First-principles data

At the PBEsol level, monteponite (CdO) (using the CaO cell parameters) shows a longitudinal speed of sound in a polycrystal of 4.711 km/s, a transverse speed of sound in a polycrystal of 2.320 km/s and an elastic Debye temperature of 325.3 K. In experiments on unstrained CdO (cubic, Fm-3m), the Debye temperature is 415 K.

At the LDA level, spinel CuV2S4 shows a density of states within about 0.4 eV of the Fermi level of 0.830 states/eV per atom, a spin polarisation near the Fermi level of 63.04 % and a largest spin moment on one atom of 1.536 μB.

According to SevenNet-0 (machine-learned potential), InLiMn2O4 [Pmm2] has a volume of 11 Å³/atom.

At the r2SCAN level, thortveitite-type Ca2As2O7 shows a mean electron mass of 0.53 m_e.

At the HSE06 level, CdCr2S4 thiospinel (ferromagnetic order) shows a largest spin moment on one atom of 3.077 μB. Experimentally, CdCr2S4 (normal cubic spinel, Fd-3m) has an ordered moment of 3 μB (single crystal, for Cr, 2 K, SQUID magnetometry).

According to r2SCAN, ordered In0.5Al0.5As0.5Sb0.5 [P-4m2] has a lowest optical phonon at the zone centre (negative if imaginary) of 46.76 cm⁻¹.

According to PBE+D3(BJ), ordered Ga0.5Al0.5Se0.75S0.25 [P3m1] (under 1.5 GPa) has a lattice constant a of 3.674 Å, a lattice constant c of 31.09 Å, a density of 4.226 g/cm³, a mean distance to the nearest neighbour of 2.410 Å, a shortest distance from Ga to its first shell of neighbours of 2.423 Å and a longest distance from Ga to its first shell of neighbours of 2.443 Å.

At the LDA (VWN) level, MnCo [P-6m2] (-3% uniaxial strain along [0001]) shows a density of states within about 0.2 eV of the Fermi level of 1.241 states/eV per atom and a mean Fermi velocity of 3.242 10⁵ m/s.

At the CHGNet 0.3.0 (machine-learned potential) level, HfTiO4 [Pmmm] (-1.2% uniaxial strain along [100]) shows an energy relative to the unstrained cell of 1.698 meV/atom and a uniaxial stress, positive in tension of -3.878 GPa.

According to SevenNet-l3i5 (machine-learned potential), rutile MgF2 [P42/mnm] (started as Pnnm) has a volume of 11 Å³/atom. In the lab, it shows a volume of 10.87 Å³/atom (diffraction).

According to PBEsol, cubic perovskite CaMnO3 (under 5 GPa) has a net moment of 0.0 μB/atom.

At the r2SCAN level, half-Heusler LuNiBi [F-43m] shows a volume of 21 Å³/atom.

At the PBEsol level, CuInPI [I212121] (+3% biaxial strain in (100), no Poisson relaxation) shows a mean distance to the nearest neighbour of 2.463 Å, a shortest distance from I to its first shell of neighbours of 2.838 Å and a longest distance from I to its first shell of neighbours of 3.058 Å.

According to PBEsol, MnFeNi6 [P4/mmm] has a lattice constant a of 3.500 Å, a lattice constant c of 7.004 Å, a density of 8.960 g/cm³ and a mean distance to the nearest neighbour of 2.461 Å.

According to GFN1-xTB (tight binding), a two-dimensional structure of MoSe2 (+0.75% equibiaxial in-plane strain) (remark: doubtful) has a hole mass (harmonic mean over directions) of 1.879 m_e.

At the GW (G0W0@PBE) level, KO3Cl [R3m] shows a calculated band gap of 8.5 eV. Experimentally, KO3Cl (P21/m) has a band gap of 8.0 eV (reflection and photoemission yield spectra).